DFT results

compound & space group & case & theory & remark & result & measured \\
\hline
Si₂Se & - & S-for-Se substitution in a sheet, 1 in every 16 substituted & r2SCAN+rVV10 & - & computed largest gap near EF 0.258 eV; computed energy of the lowest unoccupied state relative to the highest occupied state 0.258 eV & - \\
Cu2CdGeTe4 & I-42m & Au substituting for Cu, 25% Au & PBEsol+D3(BJ) & - & computed largest gap near EF 0.202 eV; computed energy of the lowest unoccupied state relative to the highest occupied state 0.000 eV & - \\
Sr2Sb2O7 & Imma & - & r²SCAN & - & computed largest gap near EF 2.295 eV; computed energy of the lowest unoccupied state relative to the highest occupied state 2.295 eV & band gap 4.0 eV (weberite) \\
β-yttrium disilicate & C2/m, No. 12 & Ag-for-Si substitution, 1 in every 6 substituted & r2SCAN+D3(BJ) & - & computed largest gap near EF 3.757 eV; computed energy of the lowest unoccupied state relative to the highest occupied state 0.620 eV & - \\
ordered MoSe₁.₅Te₀.₅ & P6̄m2, No. 187 & Cl-for-Te substitution, 1 in every 6 substituted & HSE06+D3(BJ) & - & computed largest gap near EF 0.810 eV; computed energy of the lowest unoccupied state relative to the highest occupied state 0.000 eV; highest spin moment of any atom 0.185 Bohr magnetons & MoSe1.5Te0.5 (alloy, P63/mmc): optical gap 1.42 eV (1 layer, photoluminescence peak) \\
β-lithium phosphate & - & N-for-O substitution (site 3 of 3), 1 in every 16 substituted & AM05 & - & computed largest gap near EF 4.546 eV; computed energy of the lowest unoccupied state relative to the highest occupied state 0.276 eV & undoped Li3PO4 (Pnma): optical gap 8.16 eV (single crystal, 293 K, optical absorption edge at K = 100 cm-1) \\
CdZnSiO₄ & Cm, No. 8 & - & HSE & - & computed largest gap near EF 3.123 eV; computed energy of the lowest unoccupied state relative to the highest occupied state 3.123 eV & - \\
InAl₅N₅P & Cm, No. 8 & neutral H at an interstitial site, 36-atom host supercell & HSE & - & computed largest gap near EF 1.165 eV; computed energy of the lowest unoccupied state relative to the highest occupied state 0.000 eV & - \\
Mg₂Cd₃S₄Te & I4̄m2, No. 119 & Cu-for-Mg substitution, 25% Cu-doped & DD-r2SCANH & doubtful: the k-mesh, or the interpolation on it, may be too coarse & computed largest gap near EF 1.299 eV; computed energy of the lowest unoccupied state relative to the highest occupied state 0.509 eV & - \\
HgSbTeI & Cm & - & GGA-PBEsol & - & computed largest gap near EF 0.626 eV; computed energy of the lowest unoccupied state relative to the highest occupied state 0.626 eV & - \\
ZnIn₂SiO₆ & R3̄, No. 148 & - & DFT-LDA & - & computed largest gap near EF 1.718 eV; computed energy of the lowest unoccupied state relative to the highest occupied state 1.718 eV & - \\
monoclinic tungsten trioxide & P2₁/c, No. 14 & Ir-for-W substitution (site 2 of 2), 1 in every 8 substituted & DD-PBE0 & doubtful: the moment doesn't fit the electron count, so bands are partly filled on this k-mesh & computed largest gap near EF 0.394 eV; computed energy of the lowest unoccupied state relative to the highest occupied state 0.000 eV; total spin moment ms of the cell 2 Bohr magnetons; highest spin moment of any atom 0.802 Bohr magnetons & undoped WO3 (P21/c): band gap 2.7 eV (indirect) \\
SiAs₂ (silicon diarsenide) & - & nanosheet & HISS & - & computed largest gap near EF 2.432 eV; computed energy of the lowest unoccupied state relative to the highest occupied state 2.432 eV & - \\
La3CuSiS7 & P63 & Ga substituting for Si, 1 in 4 & vdW-DF-cx & - & computed largest gap near EF 1.723 eV; computed energy of the lowest unoccupied state relative to the highest occupied state 0.000 eV & - \\
CsRbK₂OI₂ & I4mm, No. 107 & neutral Rb vacancy, 35-atom host supercell & DD-PBE0 & doubtful & computed largest gap near EF 2.648 eV & - \\
PtTeSe₄ & - & neutral Se vacancy (next to 2 Pt and 1 Te) in a sheet, 36-atom host supercell & HSE & doubtful & computed largest gap near EF 0.525 eV & - \\
Mg₃S₂Se & Cc, No. 9 & - & HSE & - & computed largest gap near EF 4.099 eV; computed energy of the lowest unoccupied state relative to the highest occupied state 4.099 eV & - \\
Ag₄Cd₈Tl₄S₁₅Cl & Cm, No. 8 & - & HSE & doubtful & computed largest gap near EF 0.771 eV; highest spin moment of any atom 0.000 Bohr magnetons & - \\
K₂As₃ & Fmmm, No. 69 & neutral As vacancy (site 1 of 2), 30-atom host supercell & HSE & doubtful & computed largest gap near EF 0.378 eV & - \\
In3Al3P5Sb & Pm & Cd substituting for In (next to 3 P and 1 Sb), 1 in 6 & TASK & doubtful & computed largest gap near EF 0.795 eV & - \\
AgZn2GaSe4 & I-42m & Sn substituting for Ga, 1 in 4 & HSE & - & computed largest gap near EF 1.253 eV; computed energy of the lowest unoccupied state relative to the highest occupied state 0.000 eV & - \\
PbSn₂ZnS₄ & P1, No. 1 & - & r2SCAN+rVV10 & - & computed largest gap near EF 1.129 eV; computed energy of the lowest unoccupied state relative to the highest occupied state 1.129 eV & - \\
ordered KTe₀.₅Se₁.₅ & P2₁/c, No. 14 & - & TASK & - & computed largest gap near EF 2.710 eV; computed energy of the lowest unoccupied state relative to the highest occupied state 2.710 eV & - \\
SnGe₃Si₃ & Cm, No. 8 & - & HSE & - & computed largest gap near EF 0.344 eV; computed energy of the lowest unoccupied state relative to the highest occupied state 0.344 eV & - \\
Cs₂SnF₆ (cesium hexafluorostannate) & Fm3̄m, No. 225 & - & HSE12 & - & computed largest gap near EF 8.717 eV; computed energy of the lowest unoccupied state relative to the highest occupied state 8.717 eV & - \\
Y2C3N6 & C2/m & - & HSE12 & - & computed largest gap near EF 3.993 eV; computed energy of the lowest unoccupied state relative to the highest occupied state 3.993 eV & - \\
CsCaN₃O₆ & R3, No. 146 & - & LMBJ & - & computed largest gap near EF 4.926 eV; computed energy of the lowest unoccupied state relative to the highest occupied state 4.926 eV & - \\
InGa₂Al₂N₅ & Imm2, No. 44 & - & HISS & - & computed largest gap near EF 3.865 eV; computed energy of the lowest unoccupied state relative to the highest occupied state 3.865 eV & - \\
MgCd₃Hg₂S₆ & Cm, No. 8 & Au-for-Hg substitution (site 1 of 2), 1 in every 6 substituted & HISS & - & computed largest gap near EF 1.115 eV; computed energy of the lowest unoccupied state relative to the highest occupied state 0.684 eV; total spin moment ms of the cell 1 Bohr magnetons; highest spin moment of any atom 0.321 Bohr magnetons & - \\
CaSn₂O₅ & Cmcm, No. 63 & - & AM05 & - & computed largest gap near EF 1.762 eV; computed energy of the lowest unoccupied state relative to the highest occupied state 1.762 eV & - \\
PbCdSeTe & P1, No. 1 & - & HLE17 & - & computed largest gap near EF 0.766 eV; computed energy of the lowest unoccupied state relative to the highest occupied state 0.766 eV & - \\
CsRbPtC₂ & P3m1, No. 156 & neutral Cs antisite on the Rb site, 30-atom host supercell & HSE & - & computed largest gap near EF 1.947 eV; computed energy of the lowest unoccupied state relative to the highest occupied state 1.947 eV & - \\